r2SCAN+rVV10 run on (101̄) Cd2 In1 Sb5 surface (C2/m, monoclinic) finished: surface energy σ = 0.41 J m⁻²
HSE06 with spin-orbit coupling where it matters, at 300 K run on half-Heusler ScPtSb (F-43m) finished: hole density-of-states effective mass (HSE06) = 0.52 m_0
r2SCAN+U+rVV10 run on Li7 O16 W5 (P1, triclinic) finished: average volume per atom = 10.3 A^3/atom
r2SCAN meta-GGA run on La1 Pm2 Si4 (Immm, orthorhombic) finished: density = 5.66 g/cc, energy relative to the most stable decomposition products = -24 meV atom⁻¹, N(E_F) = 0.36 per eV per atom
DFT (PBEsol) run on TiCuAl (Imma) finished: total magnetic moment per atom = 0.30 μB per atom
BEEF-vdW, on RPBE's structures run on (0001) Cu4 Ho1 Ni1 surface (P6̄m2, hexagonal), slab: large finished: Cl adsorption energy (BEEF-vdW) = -1.95 eV, BEEF-vdW adsorption energy of OH = -1.27 eV, BEEF-vdW adsorption energy difference E_ads(Cl) − E_ads(OH) = -0.68 eV
r2SCAN meta-GGA run on Ba5 Ir2 (C2/c, monoclinic) (remark: with most of the surface rearranged) finished: Wulff shape elongation = 1.14, flatness of the crystal's equilibrium form = 1.347, formation energy ΔE_f for a 5 nm crystallite = -0.061 eV per atom
r2SCAN+rVV10 run on K3VSe4 (I-42m), (110) surface (remark: perhaps lowered by a distortion) finished: surface energy σ = 0.14 J m⁻²
r2SCAN meta-GGA run on (121) B6 La1 Mn2 surface (Immm, orthorhombic), ISPIN = 1 finished: surface energy σ = 1.83 J m⁻²
r2SCAN meta-GGA run on (213̄1) B1 Ir1 surface (P6̄m2, hexagonal) finished: surface energy σ = 2.06 J m⁻²
r2SCAN meta-GGA run on O6 Sr3 Te1 (P2₁/c, monoclinic) finished: average volume per atom = 14.9 A^3/atom [lab value: O6 Sr3 Te1 (P-1): volume 14.36 Å³/atom (296 K, diffraction)]
r2SCAN meta-GGA run on (011̄) Na1 O6 Si2 Tb1 surface (P1̄, triclinic) finished: surface energy σ = 1.24 J m⁻²
DFT (PBEsol) run on Ga1 Te3 Zr3 (P2₁/m, monoclinic) finished: heat of formation = -0.80 eV per atom
HSE06 hybrid DFT run on Al1 Ge1 Te3 (R3̄, rhombohedral), carriers: holes (remark: or more) finished: HSE06 hole effective mass along the heaviest direction = 50 m_0
r2SCAN+rVV10 run on Cd3 Se2 Te1 (Fdd2, orthorhombic) finished: donor level depth E_C − E_D (hydrogenic model) = 12.0 meV, orbit radius of a donor electron in the hydrogenic model = 58.2 Å, effective static dielectric constant seen by a point charge = 10.3
PBE0 run on Zr8Ge7OsO32 (C2) finished: heat of formation = -2.59 eV per atom